Calculations on Al8C3Si3 (C2/m) with PET-OMat-S (machine-learned potential) yield an enthalpy of formation of 0.17 eV/atom. With DFT-PBEsol, we obtain for InAlPSb (P3m1) a Voigt–Reuss–Hill shear modulus of 28.87 GPa, a VRH Young's modulus of 74.43 GPa, an elastic stiffness c11 of 101.0 GPa, an elastic stiffness c12 of 41.65 GPa, an elastic stiffness c13 of 30.67 GPa and an elastic stiffness c33 of 121.9 GPa. With mBJ, we obtain for ordered Mg0.5Zn0.5Se (P3m1) a calculated band gap of 2.96 eV. With EAM (force field), we obtain for NiPtAl6 (P-6m2) a volume per atom of 16.9 Å³ per atom. With SevenNet-l3i5 (machine-learned potential), we obtain for FeCoNi2B4 (Pm) (remark: without LO-TO splitting) a highest phonon wavenumber at q = 0 (without LO–TO splitting) of 676 cm-1. Calculations on ordered Ta0.5Nb0.5C (P-6m2) with PET-MAD-S 1.6 (machine-learned potential) yield an incompressibility of 245 GPa. With SevenNet-l3i5 (machine-learned potential), we obtain for matlockite-type BaFCl (P4/nmm) a softest optical mode frequency at q = 0 (negative if unstable) of 72.99 cm-1. Calculations on Ni3Au3Sn2 (Amm2) with PW91 (remark: doubtful: it includes the strain energy of another functional's geometry) yield an enthalpy of formation of 0.05 eV/atom. Calculations on FeB-type TiSi (Pnma) (+1.5% biaxial strain in the (010) plane) with MACE-MPA-0 (machine-learned potential) yield a volume per atom of 15.0 Å³ per atom. With DFT-PBEsol, we obtain for Ca3Mn2O7 (Cmc2_1) a net magnetization of 0.50 μB/atom. With rVV10, we obtain for SnReS4 (P-6m2) (at 1 GPa) a volume per atom of 20.4 Å³ per atom. Calculations on an isolated sheet of ordered Mo0.75W0.25Te2 with revPBE yield a vacuum work function of 4.33 eV. Calculations on VOF3 (P4_1) with PET-OMAD-S (machine-learned potential) (remark: doubtful: it includes the strain energy of another functional's geometry) yield a total-energy difference E − E_Pnc2 of -69.69 meV/atom. With MACE-MPA-0 (machine-learned potential), we obtain for Pt4TiSi3 (Pm) a volume per atom of 15.8 Å³ per atom. Calculations on Sr2TiMnO6 (P4/mmm) (+2% uniaxial deformation along [100], cell otherwise fixed) with PET-OMat-S (machine-learned potential) (remark: not the ground state) yield a strain energy of 3.697 meV/atom and a tension-positive uniaxial stress of 4.776 GPa. With PBE0@PBE, we obtain for InGaS3 (C2/m) (under biaxial strain of +2% in the (100) plane, other dimensions fixed) a calculated band gap of 1.96 eV. Experiment gives unstrained InGaS3 (P61) a band gap of 2.73 eV (imaging spectroscopic ellipsometry). Calculations on ordered CuIn0.5Al0.5S2 (P-3m1) with DFT-PBE yield an electron band mass of 0.34 m_e. Calculations on pyrochlore Lu2Hf2O7 with MACE-MPA-0 (machine-learned potential) yield a softest optical mode frequency at q = 0 (negative if unstable) of -34.49 cm-1. With DFT-PBE, we obtain for palladosilicide (Pd2Si) (at 5 GPa) an average DOS within approximately ±0.2 eV of the Fermi level of 0.228 states/eV per atom. Calculations on Sn2ZnO3 (P4mm) with HSE06@PBE yield a calculated band gap of 1.75 eV. With SevenNet-0 (machine-learned potential), we obtain for L12 PtNi3 (Pm-3m) a volume per atom of 12.1 Å³ per atom. Calculations on LiH (Fm-3m) (ε_[111] = -1%, uniaxial) with DFT-PBE (remark: without LO-TO splitting) yield a highest phonon wavenumber at q = 0 (without LO–TO splitting) of 599 cm-1. Measurements on unstrained LiH (Fm-3m) find a highest zone-centre phonon of 590.4 cm⁻¹ (zone-centre TO phonon). With DFT-PBEsol, we obtain for HfTiV2O8 (C222) (-1.5% biaxial strain in the (010) plane, other dimensions held) a calculated band gap of 0.00 eV. With DFT (LDA), we obtain for HfSiO4 (P-42_1m) (at 5 GPa) a calculated smallest direct gap of 3.049 eV.